Simulation summary

Crystal & Space group & System & experiment & Theory & Remark & Result \\
\hline
SnTi₃C & Pm3̄m & - & - & SG4 & - & density of states within about 0.2 eV of the Fermi level 1.128 states/eV per atom; shear modulus (Hill average) 44.15 GPa; Young's modulus (Hill average) 121.4 GPa; elastic constant C11 217.8 GPa; elastic constant C12 133.6 GPa; elastic constant C44 45.59 GPa \\
GaAuNi₂ & Fm3̄m & - & - & BEEF-vdW & - & density of states within about 0.2 eV of the Fermi level 0.610 states/eV per atom; mean Fermi velocity 5.237 10⁵ m/s \\
AuNi₂Pt₃ & P4/mmm & - & - & PBEsol+SOC & - & density of states within about 0.2 eV of the Fermi level 1.329 states/eV per atom; largest spin moment on one atom 0.585 μB; largest orbital moment on one atom, in size 0.073 μB \\
ZnCoSi & P2₁/m & at the lattice parameters of CoAlSi & - & HISS & - & density of states within about 0.2 eV of the Fermi level 0.282 states/eV per atom \\
ZnLuLi & P6̄2m & - & - & hybrid DFT (HSE06) & - & density of states within about 0.2 eV of the Fermi level 0.569 states/eV per atom \\
GaMg₃ & Pm3̄m & - & - & HSEsol & - & density of states within about 0.2 eV of the Fermi level 0.347 states/eV per atom; mean Fermi velocity 10.53 10⁵ m/s \\
NiCoBaP₂ & I4̄m2 & - & - & r2SCAN+rVV10 & - & density of states within about 0.2 eV of the Fermi level 0.573 states/eV per atom; spin polarisation near the Fermi level 12.87 %; largest spin moment on one atom 1.093 μB \\
beta-NbH & - & - & - & DFT (LDA) & - & density of states within about 0.2 eV of the Fermi level 0.279 states/eV per atom; mean Fermi velocity 6.471 10⁵ m/s \\
Al₃NiRu₂ & P4/mmm & - & - & DFT (LDA) & - & density of states within about 0.2 eV of the Fermi level 0.585 states/eV per atom \\
Au₄AgZr & F4̄3m & at the lattice parameters of ZrAgCu₄ & - & vdW-DF-C09 & - & density of states within about 0.2 eV of the Fermi level 0.355 states/eV per atom \\
SnGaMg₄ & P4/mmm & - & - & DFT (r2SCAN) & - & density of states within about 0.2 eV of the Fermi level 0.349 states/eV per atom; Drude plasma energy (mean over directions) 4.509 eV; Drude plasma energy (in the basal plane) 4.586 eV; Drude plasma energy (along c) 4.350 eV; resistivity times mean free path, ρλ (mean over directions) 18.24 10⁻¹⁶ Ω m²; resistivity times mean free path, ρλ (in the basal plane) 17.91 10⁻¹⁶ Ω m² \\
MoSi & P4/nmm & - & - & DFT (LDA) & - & density of states within about 0.2 eV of the Fermi level 0.368 states/eV per atom; mean Fermi velocity 4.273 10⁵ m/s; Drude plasma energy (mean over directions) 3.794 eV; Drude plasma energy (in the basal plane) 3.919 eV; Drude plasma energy (along c) 3.530 eV; resistivity times mean free path, ρλ (mean over directions) 17.59 10⁻¹⁶ Ω m² \\
Au₂Mn & I4/mmm & - & ordered moment = 3.5 μB (for Mn) & DFT-PBEsol & - & density of states within about 0.2 eV of the Fermi level 0.310 states/eV per atom; spin polarisation near the Fermi level -0.77 %; largest spin moment on one atom 3.873 μB \\
ZnPt₂ScCa & I4̄m2 & - & - & HISS & - & density of states within about 0.2 eV of the Fermi level 0.397 states/eV per atom \\
VNbGe4 & C2/m & - & - & hybrid DFT (HSE06) & - & density of states within about 0.2 eV of the Fermi level 0.300 states/eV per atom \\
CuCa₃Sr & Pm3̄m & - & - & DFT (LDA) & doubtful & density of states within about 0.2 eV of the Fermi level 1.088 states/eV per atom \\
PtW₅ & Cmmm & - & - & hybrid DFT (HSE06) & - & density of states within about 0.2 eV of the Fermi level 0.566 states/eV per atom \\
Co7Cu & Fm-3m & - & - & r2SCAN+rVV10 & - & density of states within about 0.2 eV of the Fermi level 0.872 states/eV per atom; spin polarisation near the Fermi level -68.53 %; largest spin moment on one atom 1.925 μB \\
CuPd & R3̄m & at the lattice parameters of PdAg & - & DFT (LDA) & - & density of states within about 0.2 eV of the Fermi level 0.547 states/eV per atom; mean Fermi velocity 5.790 10⁵ m/s; Drude plasma energy (mean over directions) 5.965 eV; Drude plasma energy (in the basal plane) 6.184 eV; Drude plasma energy (along c) 5.504 eV; resistivity times mean free path, ρλ (mean over directions) 9.057 10⁻¹⁶ Ω m² \\
CoIr₃ & Pm3̄m & at the lattice parameters of Ir₃Rh & - & hybrid DFT (HSE06) & - & density of states within about 0.2 eV of the Fermi level 0.668 states/eV per atom; spin polarisation near the Fermi level -16.53 %; largest spin moment on one atom 2.368 μB \\
V₂TaSiC₄ & P3m1 & +2% (101̄0) biaxial strain & - & optB88-vdW & - & density of states within about 0.2 eV of the Fermi level 0.656 states/eV per atom; energy relative to the unstrained cell 10.27 meV/atom; mean in-plane stress, positive in tension 6.861 GPa \\
AgIrCaBaN & Imma & - & - & r2SCAN+SOC & - & density of states within about 0.2 eV of the Fermi level 0.432 states/eV per atom \\
ScPtC2 & P4/nmm & - & - & DFT (r2SCAN) & - & density of states within about 0.2 eV of the Fermi level 0.268 states/eV per atom \\
B₃AlP₃As & Amm2 & under an applied pressure of 1.5 GPa & - & AM05 & - & density of states within about 0.2 eV of the Fermi level 0.064 states/eV per atom \\